Computed values

* Ni2CN (#123): vdW-DF-C09 minimum optical phonon frequency ω_min at the Γ point (imaginary modes negative) -367.7 1/cm
* CaSnZr2O6 (#25): MACE-MPA-0 (machine-learned potential) (remark: doubtful: it relaxed to a cell whose proportions differ from the given one's by over 8%) average volume per atom 15.0 A^3/atom
* MoWSSe3 (#156), +3% axial strain along [0001] at fixed cross-section: GLLB-SC (remark: doubtful) hole eff. mass (directional harmonic avg.) 0.651 m_0
* silicon carbide (#187): LDA formation energy from the elements 1.02 eV/atom [measured: SiC (phase not stated): formation enthalpy = -65.3 kJ/mol (298 K, marked uncertain)]
* MgHgSeTe (#160), -1.5% uniaxial strain parallel to [1-100]: PBEsol minimum optical phonon frequency ω_min at the Γ point (imaginary modes negative) 28.61 1/cm
* Ti4Al2CN (#164): PBEsol average volume per atom 13.3 A^3/atom
* Sb2SeTe2 (#160): LDA VRH shear modulus G 28.70 GPa, Young's modulus (Voigt–Reuss–Hill average) 71.49 GPa, elastic stiffness constant C11 91.76 GPa, elastic stiffness constant C12 25.96 GPa, elastic stiffness constant C13 32.47 GPa
* SrHg (#221): r2SCAN average volume per atom 31.5 A^3/atom [measured: volume = 30.93 Å³/atom (diffraction)]
* WC-type molybdenum phosphide, -0.8% uniaxial strain parallel to [11-20]: PBE DOS within ~0.2 eV of EF 0.396 states/eV per atom, Fermi velocity averaged over the Fermi surface 6.116 10⁵ m/s, strain energy per atom 0.844 meV atom⁻¹, uniaxial normal stress (compression negative) -2.261 GPa
* Ga5Al3N8 (Cm), -1% uniaxial strain along [001]: PBEsol average volume per atom 11.0 A^3/atom
* RuCoAl2 (#139): MACE-MPA-0 (machine-learned potential) minimum optical phonon frequency ω_min at the Γ point (imaginary modes negative) 156.7 1/cm
* W4As3Te2I3 (#6): optB86b-vdW DOS within ~0.4 eV of EF 0.489 states/eV per atom
* BaYAs (#139), +1% (110) biaxial strain: PBE calculated band gap 0.00 eV
* SnMgS2 (#99), under 4 GPa: PBEsol (remark: doubtful) DOS within ~0.4 eV of EF 0.108 states/eV per atom
* HfH2 (Fm-3m), on the lattice of TiH2: PBE nearest-neighbor distance averaged over all atoms 1.914 Å, average of the 8 shortest interatomic distances from the Hf site 1.914 Å
* Cr4S3OBr4, sheet, +0.5% biaxial strain in its plane: PBEsol net magnetization 1.00 μ_B/atom